r2SCAN meta-GGA predicts that Ni3Cu (Pm-3m) (remark: doubtful: it includes the strain energy of another functional's geometry) has a ΔEf of 0.05 eV/atom.
r2SCAN meta-GGA gives Pb2La3Ca3 (R-3m) a ΔEf of -0.45 eV/atom.
MS2 predicts that Ga4AlP5 (Imm2) (remark: doubtful: it includes the strain energy of another functional's geometry) has a ΔEf of -0.50 eV/atom.
r2SCAN+D3(BJ) gives Al3P2As (Cm) (remark: doubtful: it includes the strain energy of another functional's geometry) a ΔEf of -0.67 eV/atom.
As measured, SnTe (Fm-3m) has a formation enthalpy of -0.317 eV/atom (cubic). PET-OMat-S (machine-learned potential) gives rocksalt tin(II) telluride (Fm-3m) a ΔEf of -0.30 eV/atom.
GGA-PBEsol gives Pd2K3CsCl8 (Fmmm) a ΔEf of -1.42 eV/atom.
PET-OMat-S (machine-learned potential) gives PtNiSi (F-43m) a ΔEf of -0.60 eV/atom.
GGA-PBE gives Li2Na5AgO4 (C2/m) a ΔEf of -1.09 eV/atom.
In the lab, ScSb (Fm-3m) shows a formation enthalpy of -224 kJ/mol (298 K, direct synthesis calorimetry). PBE+rVV10L predicts that rock-salt ScSb (Fm-3m) (remark: doubtful: it includes the strain energy of another functional's geometry) has a ΔEf of -0.95 eV/atom.
MACE-MPA-0 (machine-learned potential) gives Zr3AuCu2Cs3N6 (C222) a ΔEf of -0.41 eV/atom.
GGA-PBEsol gives Mo3SiC4 (P-43m) (remark: doubtful: it includes the strain energy of another functional's geometry) a ΔEf of 0.47 eV/atom.
SevenNet-0 (machine-learned potential) gives AlGaSb2 (R3m) a ΔEf of -0.17 eV/atom.
MACE-MPA-0 (machine-learned potential) gives Cd2SSe (Pmn21) a ΔEf of -0.64 eV/atom.
DFT-LDA gives In3Ga4AlN8 (Pm) (remark: doubtful: it includes the strain energy of another functional's geometry) a ΔEf of -0.77 eV/atom.
Experiment gives SnS2 (P-3m1) a formation enthalpy of -154 kJ/mol (298 K). LAK predicts that tin(IV) sulfide (Fd-3m) (remark: doubtful: it includes the strain energy of another functional's geometry) has a ΔEf of -0.51 eV/atom.
MACE-MPA-0 (machine-learned potential) predicts that SnTiSrBaO6 (Pmm2) has a ΔEf of -2.79 eV/atom.